First-principles data

According to HSE06, AgZrGe2 in #129 has an elastic constant C44 of 72.18 GPa, a Poisson's ratio (Hill) of 0.263, a longitudinal sound speed in the polycrystalline material of 5.060 km s⁻¹, a transverse sound velocity v_t of the polycrystalline aggregate of 2.869 km s⁻¹ and a Debye temperature derived from elastic moduli of 362.7 K.

According to r²SCAN, Al3In3P2Sb4 in #156 (at 6 GPa) has a lowest optical phonon frequency at Γ (imaginary shown as negative) of 25.31 1/cm.

At the PET-OMat-S (machine-learned potential) level, GaFeCo2 in #123 (on the lattice of Co2FeAl) (remark: without LO-TO splitting) shows a highest Γ-point phonon frequency of 290 1/cm.

At the HSE12 level, Cd2Au2YMg in #164 (+1.5% biaxial strain in the (0001) plane) shows a lowest optical phonon frequency at Γ (imaginary shown as negative) of 47.24 1/cm.

At the HSE06 level, ordered CdS0.25Se0.75 in #160 (+1% biaxial strain in the (0001) plane) shows a strain perpendicular to the (0001) plane of -0.829 %.

At the r²SCAN level, Co2MgP2 in #139 shows an average volume per atom of 12.5 Å³/atom.

At the PBEsol level, GaAl2N2P in P3m1 (-2.25% uniaxial strain along [11-20], other dimensions held) shows an electronic DOS in a window of about ±0.2 eV centered on the Fermi energy of 0.115 states/eV per atom, a direction-averaged ρλ of 40.03 10⁻¹⁶ Ω m², a total energy per atom referenced to zero strain of 4.934 meV/atom and a uniaxial stress (+ tensile, − compressive) of -5.077 GPa.

According to HSE06, SrGe2Br6 in C2/m has a calculated band gap of 3.30 eV.

According to AM05, ZnGa4As4S in R3m (remark: doubtful: it includes the strain energy of another functional's geometry) has a ΔE_f of -0.39 eV atom⁻¹.

At the HSE06 level, Co2C in Pnnm (+2.4% uniaxial strain along [100]) shows a calculated band gap of 0.00 eV.

At the B1WC level, LuNaO2 in #194 shows a calculated band gap of 5.02 eV.

At the PBEsol level, VBaN3 in #63 (at 8 GPa) shows a lowest optical phonon frequency at Γ (imaginary shown as negative) of -389.4 1/cm.

According to PBEsol, Nb3AgO8 in #15 has a transverse sound velocity v_t of the polycrystalline aggregate of 2.731 km s⁻¹ and a Debye temperature derived from elastic moduli of 395.4 K.

According to revPBE0, MgZnCd2Te4 in Cm has an average volume per atom of 33.9 Å³/atom.

According to r²SCAN, Ga5FeHf in #123 (-3.6% uniaxial strain along [100], other dimensions held) has a lowest optical phonon frequency at Γ (imaginary shown as negative) of 99.51 1/cm.

According to HSE06, AgAl2O3Cl in Cm has an average volume per atom of 14.9 Å³/atom.

According to MACE-MPA-0 (machine-learned potential), Al2GaZr in #69 has an average volume per atom of 17.2 Å³/atom.

At the HSE06 level, Cs2SnSb2 in Ibam shows a ΔE_f of -0.46 eV atom⁻¹.

According to PBEsol, AuZrGe in #187 has an elastic constant C33 of 157.9 GPa, an elastic constant C44 of 71.43 GPa, a highest phonon frequency at q = 0 for the cell used in the calculation of 219.3 1/cm, a Poisson's ratio (Hill) of 0.338, a longitudinal sound speed in the polycrystalline material of 4.298 km s⁻¹ and a transverse sound velocity v_t of the polycrystalline aggregate of 2.129 km s⁻¹.

According to MACE-MPA-0+D3(BJ) (machine-learned potential), ICl in #14 has an average volume per atom of 35.5 Å³/atom. Measurements on it find a volume of 35.72 Å³/atom (diffraction).

According to r²SCAN, ordered CuIn0.5Al0.5Te0.5Se1.5 in #1 has a CBM effective mass of 0.10 m_0.

At the PET-OMat-S+D3(BJ) (machine-learned potential) level, Sr2OI2 in #72 (+2% biaxial strain in the (100) plane) shows an average volume per atom of 31.6 Å³/atom. As measured, unstrained Sr2OI2 (Ibam) has a volume of 31.09 Å³/atom (173 K, diffraction).

At the MS0 level, Ru2Mn2YLaP4 in #21 shows an average volume per atom of 15.7 Å³/atom.

At the optB88-vdW level, Nb4W in R-3m shows an electronic DOS in a window of about ±0.2 eV centered on the Fermi energy of 1.156 states/eV per atom.

At the PET-MAD-S 1.6 (machine-learned potential) level, ordered GaP0.6As0.2Sb0.2 in #160 shows an elastic constant C44 of 38.16 GPa, a Poisson's ratio (Hill) of 0.242, a Vickers hardness H_V from an empirical formula of 6.376 GPa, a longitudinal sound speed in the polycrystalline material of 5.116 km s⁻¹, a transverse sound velocity v_t of the polycrystalline aggregate of 2.983 km s⁻¹ and a Debye temperature derived from elastic moduli of 349.8 K.

According to PET-OMAD-S (machine-learned potential), CaIr2SiPb in I4mm has a bulk modulus B of 100 GPa.

According to rev-vdW-DF2, LaKFr2I6 in #225 has a calculated band gap of 3.26 eV.

At the PET-OMat-S+D3(BJ) (machine-learned potential) level, As4SeS3Br4 in #8 shows a ΔE_f of -0.44 eV atom⁻¹.

At the r²SCAN level, TiAgNaF6 in #149 shows a ΔE_f of -2.99 eV atom⁻¹.

At the r²SCAN level, MnTiF6 in Fm-3m (+2% uniaxial strain along [111]) (remark: doubtful: two programs disagree under PBEsol) shows a lowest optical phonon frequency at Γ (imaginary shown as negative) of -36.80 1/cm.

At the PET-OMat-S (machine-learned potential) level, Ta4NiIr7 in C2/m (-2% biaxial strain in the (001) plane) shows a total energy per atom referenced to zero strain of 19.89 meV/atom and a direction-averaged in-plane stress σ_ip (positive for tension) of -10.68 GPa.

According to HSE06, NiZrGe2 in #129 has a calculated band gap of 0.00 eV.